Computed values

LiBaF3 [Pm-3m] by HSEsol (remark: of the electrons alone, at long wavelengths) => refractive index n 1.58, refractive index anisotropy (Δn) 0.000 [experiment: refractive index = 1.544 (powder, at 589 nm, grain immersion)]
rock-salt SrO [Fm-3m, no. 225] by PBE+D3 (remark: of the electrons alone, at long wavelengths) => refractive index n 1.95, refractive index anisotropy (Δn) 0.000 [experiment: refractive index = 1.856 (rock-salt, at 656 nm)]
chalcopyrite CuGaS2 [I-42d, no. 122], geometry optimized with r2SCAN by r2SCAN with independent particles and HSE06's gap, at long wavelengths => refractive index n 2.58, refractive index anisotropy (Δn) 0.0160 [experiment: refractive index = 2.67 (chalcopyrite), size of the birefringence = 0.0057 (ne < no)]
rock-salt BaS [Fm-3m] by LDA (remark: of the electrons alone, at long wavelengths) => refractive index n 2.26, refractive index anisotropy (Δn) 0.000 [experiment: refractive index = 2.155 (B1, rock salt, at 589 nm)]
scheelite-type CaMoO4 [I4_1/a, no. 88] by HSE06+D3 (remark: of the electrons alone, at long wavelengths) => refractive index n 1.89, refractive index anisotropy (Δn) 0.00224 [experiment: refractive index = 1.97 (powellite, at 589 nm, anisotropic crystal), size of the birefringence = 0.011 (powellite, at 589 nm)]
alpha-CsCl [Pm-3m, no. 221], geometry: r2SCAN-rVV10 by HSE06 (remark: on the structure from r²SCAN+rVV10, of the electrons alone, at long wavelengths) => refractive index n 1.66, refractive index anisotropy (Δn) 0.000 [experiment: refractive index = 1.644 (at 538 nm)]
cubic ScF3 [Pm-3m, no. 221], geometry optimized with r2SCAN by r2SCAN with independent particles and HSE06's gap, at 589 nm => refractive index n 1.43, refractive index anisotropy (Δn) 0.000 [experiment: refractive index = 1.401 (at 589 nm)]
B1 BaSe by RPBE (remark: of the electrons alone, at long wavelengths) => refractive index n 2.24, refractive index anisotropy (Δn) 0.000 [experiment: refractive index = 2.268 (cubic, at 589 nm, 298 K)]
sapphire (Al2O3), geometry: r2SCAN-rVV10 by r²SCAN (remark: of the electrons alone, at long wavelengths) => refractive index n 1.75, refractive index anisotropy (Δn) 0.00890 [experiment: refractive index = 1.767 (corundum, ceramic, at 532 nm, prism coupling), size of the birefringence = 0.008 (sapphire, single crystal, at 1053 nm)]
2H-MoSe2 by PBE (remark: of the electrons alone, at long wavelengths) => refractive index n 3.31, refractive index anisotropy (Δn) 1.80 [experiment: refractive index = 4.83 (2H, at 750 nm, Kramers-Kronig reflectivity), size of the birefringence = 1.44 (layered, uniaxial, at 1550 nm, optically negative, spectroscopic ellipsometry)]
CdCl2-type NiCl2 [R-3m] by revPBE (remark: it relaxed far from the starting structure; of the electrons alone, at long wavelengths) => refractive index n 1.87, refractive index anisotropy (Δn) 0.624
cubic Na2WO4 [Fd-3m, no. 227] by r²SCAN (remark: of the electrons alone, at long wavelengths) => refractive index n 1.65, refractive index anisotropy (Δn) 0.000 [experiment: refractive index = 1.679 (powder, at 589 nm, grain immersion)]